Computed values

NaCl-type tin selenide, -3% uniaxial strain parallel to [111] by LDA → average volume per atom 25.4 Å³ per atom [measured: unstrained SnSe (Fm-3m): volume = 27.27 Å³/atom (diffraction)]
TaAg2Al3 (P4mm) by SOGGA11 → average volume per atom 17.4 Å³ per atom
Ge2 K1 La1 O6 (Imm2) by BEEF-vdW → average volume per atom 11.6 Å³ per atom
Al3 B1 N1 P3 (Cm) by MACE-MPA-0 (machine-learned potential) → average volume per atom 15.8 Å³ per atom
SrCaRu2Ge2 (P4mm) by AM05 → average volume per atom 21.6 Å³ per atom
As1 Rh2 (Fm3̄m) by r²SCAN → average volume per atom 15.4 Å³ per atom
Ba2 Ge1 Si1 Zn2 (P6̄m2) by MACE-MPA-0 (machine-learned potential) → average volume per atom 28.0 Å³ per atom
In3 S2 Se2 (C2/m), ε_biax = -4.5% in the (001) plane by LDA → average volume per atom 21.8 Å³ per atom
Mo1 Nb3 Ru2 (Cmmm), ε_biax = -1.5% in the (001) plane by SOGGA → average volume per atom 15.4 Å³ per atom
Ni3C (R-3c) by r²SCAN → average volume per atom 9.6 Å³ per atom
Cs2KInI4 (P2/m) by PET-OMat-S+D3(BJ) (machine-learned potential) → average volume per atom 49.1 Å³ per atom
As2 Mg1 O6 (P3̄1m) by GGA-PBEsol → average volume per atom 10.1 Å³ per atom